First-principles data

We ran GFN1-xTB (tight binding) on Ti4C3N [R-3m] (-0.75% biaxial strain in the (0001) plane) and found that its energy difference ΔE with respect to the unstrained lattice is 1.547 meV per atom and its average in-plane stress (σ_xx + σ_yy)/2 (tensile > 0) is -3.679 GPa. When unstrained SiO2 (rutile (stishovite), P42/mnm) is measured, the highest zone-centre phonon is 967 cm⁻¹ (Raman scattering). We ran RPBE on high tridymite (silicon dioxide) (+1.6% uniaxial strain along [0001], other dimensions held) (remark: without LO-TO splitting) and found that its highest phonon wavenumber at q = 0 (without LO–TO splitting) is 1176 cm-1. When tetragonal RuVSi4 (ruthenium vanadium silicide) [P4/mmm] is calculated with PBE, the electronic density of states near the Fermi level (within about 0.2 eV) is 0.483 states/eV per atom. When orthorhombic HfVO4 (hafnium vanadium oxide) [Pmmn] (at 8 GPa) is calculated with PBEsol, the calculated E_gap is 0.00 eV. We ran GFN1-xTB (tight binding) on trigonal W2Mo2S7Se [P3m1] (+2% biaxial strain in the (0001) plane) (remark: doubtful: it relaxed to a cell whose proportions differ from the given one's by over 8%) and found that its average volume per atom is 18.1 Å^3/atom. We ran PBE+D3(BJ) on In4AlGaSe3S3 [Cm] and found that its average volume per atom is 23.4 Å^3/atom. We ran PBEsol on Mg2ZnO3 [I4/mmm] and found that its static dielectric constant is 13.7. We ran PBEsol on a sheet of In2TeSe and found that its E_f is -0.36 eV atom⁻¹. When hexagonal Nb5P6 (niobium phosphide) [P63/mcm] is calculated with SevenNet-l3i5 (machine-learned potential), the single-crystal elastic constant C44 is 73.10 GPa. When CrCo3Tl2Se4 [P-4m2] (+1.2% shear strain between [110] and [001]) is calculated with rev-vdW-DF2 (remark: doubtful), the electronic density of states near the Fermi level (within about 0.2 eV) is 0.517 states/eV per atom, the spin polarization near the Fermi level is 40.56 %, the highest spin moment of any atom is 2.592 μB, the energy difference ΔE with respect to the unstrained lattice is 0.153 meV per atom and the shear stress σ_s is 0.204 GPa. When PbTe (Fm-3m) at ambient pressure is measured, a = 6.44 Å (300 K). When PbTe (rock salt, Fm-3m) at ambient pressure is measured, the density is 8.2 g/cm³ (300 K). We ran PBEsol on rocksalt lead(II) telluride [Fm-3m] (at 0.5 GPa) and found that its lattice parameter a is 6.419 angstrom, its ρ is 8.408 g/cc, its mean NN distance is 3.210 angstrom, its shortest Pb–neighbor distance in the first coordination shell is 3.210 angstrom, its longest Pb bond length in the first coordination shell is 3.210 angstrom and its volumetric strain is -1.100 %. We ran PBEsol on a sheet of W2S3Se (remark: doubtful) and found that its ionization energy is 5.35 eV. We ran r²SCAN on monoclinic Ta4VC5 (tantalum vanadium carbide) [C2/m] (at 9 GPa) and found that its average volume per atom is 10.5 Å^3/atom. When hexagonal CsBa2AsBr2 [P-6m2] (+0.75% biaxial strain in the (0001) plane) is calculated with PBE (remark: doubtful), the average high-frequency dielectric constant is 4.759. We ran PET-OMat-S (machine-learned potential) on rhombohedral CrNbCN [R3m] and found that its single-crystal elastic constant C44 is 29.48 GPa, its Poisson's ratio (Voigt–Reuss–Hill average) is 0.373, its longitudinal wave velocity of the polycrystalline aggregate is 7.077 km s⁻¹, its transverse elastic wave velocity in the polycrystal is 3.185 km s⁻¹ and its Debye temperature (elastic) is 494.2 K. When orthorhombic CsAuLiCl3 (cesium gold lithium chloride) [Ama2] is calculated with PBE, the average volume per atom is 31.4 Å^3/atom.